DFT results

[mBJ] tetragonal ordered AlP0.4As0.6 in I-4m2, no. 119, pressurized to 4 GPa: calculated bandgap energy = 2.08 eV
[GGA-PBEsol] CaCu3O4 in Cmmm (remark: doubtful): bulk modulus B = 107 GPa
[GGA-PBEsol] monoclinic In2Al3P4Sb in Cm, no. 8: electron band mass = 0.33 m_0
[r²SCAN] monoclinic Ru2Co3Ni in Pm, no. 6, pressurized to 4.5 GPa: average volume per atom = 11.6 A^3/atom
[GAM] trigonal Ge4SiC in P3m1, no. 156: average DOS within approximately ±0.2 eV of the Fermi level = 0.083 states/eV per atom
[rVV10] triclinic C2H7N3S2 in P-1, no. 2: G_H = 10.60 GPa, isotropic Young's modulus in the Voigt–Reuss–Hill (VRH) scheme = 27.70 GPa, Poisson's ratio from the Hill-averaged bulk and shear moduli = 0.306
[r²SCAN] Y2SeO6 in I-42m, -3% biaxial strain in the (110) plane (remark: doubtful): m_h* (harmonic average over directions) = 1.735 m_0
[GGA-PBEsol] SrRhNiBiSb in P4/nmm: average DOS within approximately ±0.2 eV of the Fermi level = 0.708 states/eV per atom
[PET-MAD-S 1.6 (machine-learned potential)] Zn6STe5 in P3m1: heat of formation = -0.62 eV per atom
[r²SCAN] trigonal Mg2Zn2Se3Te in P3m1, no. 156: G_H = 20.32 GPa, isotropic Young's modulus in the Voigt–Reuss–Hill (VRH) scheme = 53.85 GPa, C11 = 78.62 GPa, C12 = 38.20 GPa, C13 = 32.23 GPa
[MS0] trigonal TaSn4S7Se3 in P3m1, no. 156: calculated bandgap energy = 0.00 eV
[evGW0@r2SCAN] tetragonal ordered GaAs0.4Sb0.6 in I-4m2, no. 119, +2.4% [110] uniaxial strain, lateral dimensions fixed: calculated bandgap energy = 0.74 eV
[OFR2] trigonal S in P3_221, no. 154, pressurized to 0.5 GPa: m_h* (harmonic average over directions) = 1.690 m_0
[GGA-PBEsol] monoclinic Y4Co2Sn5 in C2/m, no. 12, -0.5% (010) biaxial strain: average volume per atom = 22.3 A^3/atom
[r²SCAN] tetragonal GdSH in P4/nmm, no. 129, pressurized to 4 GPa: net magnetization = 2.33 μB per atom
[HSE06] thortveitite (Sc2Si2O7) in C2/m, no. 12, pressurized to 7.5 GPa: a-axis length = 6.434 angstrom, length of lattice vector b = 8.366 angstrom, c = 4.631 angstrom, crystallographic density D_x = 3.519 g/cm3, mean nearest-neighbour distance = 1.693 angstrom, shortest Si nearest-neighbour distance = 1.600 angstrom [measured: Sc2Si2O7 (C2/m): a = 6.505, b = 8.501, c = 4.68 Å (295 K, powder X-ray diffraction, on the paper's own axes); Sc2Si2O7 (C2/m) at ambient pressure: density = 3.39 g/cm³]
[r²SCAN] hexagonal NaInBiH in P6_3mc, no. 186: heat of formation = -0.21 eV per atom
[TM] monoclinic Fe3PtNi4 in C2/m, no. 12, -1.5% (010) biaxial strain: average DOS within approximately ±0.2 eV of the Fermi level = 0.636 states/eV per atom, spin polarisation near the Fermi level = -50.48 %, maximum local spin moment = 2.817 μB
[HSE06] Y5NiSe4 in I4/m, +2.4% biaxial strain in the (001) plane, other dimensions held: average DOS within approximately ±0.2 eV of the Fermi level = 0.603 states/eV per atom, elastic strain energy = 13.70 meV atom⁻¹, average in-plane normal stress (+ tensile, − compressive) = 3.498 GPa
[r2SCAN+D3(BJ)] monoclinic PdAgBr6 in C2/m, no. 12, +1% (001) biaxial strain: a-axis length = 6.636 angstrom, length of lattice vector b = 10.85 angstrom, c = 6.676 angstrom, crystallographic density D_x = 4.979 g/cm3, mean nearest-neighbour distance = 2.513 angstrom, shortest Pd nearest-neighbour distance = 2.493 angstrom
[HSE06] tetragonal Ti6VCrMn8 in I4/mmm, no. 139: calculated bandgap energy = 0.00 eV
[HSE06] tetragonal CoPtNi2Al4 in P4mm, no. 99 (remark: doubtful: it includes the strain energy of another functional's geometry): heat of formation = -0.78 eV per atom
[r²SCAN] NbRh2 in Fd-3m, on the lattice of NbCo2: mean nearest-neighbour distance = 2.495 angstrom, average nearest-neighbor distance at the 6-coordinate Rh site = 2.360 angstrom
[r2SCAN+rVV10] triclinic PtS2Cl6 in P-1, no. 2, pressurized to 1 GPa (remark: doubtful): m_h* (harmonic average over directions) = 2.325 m_0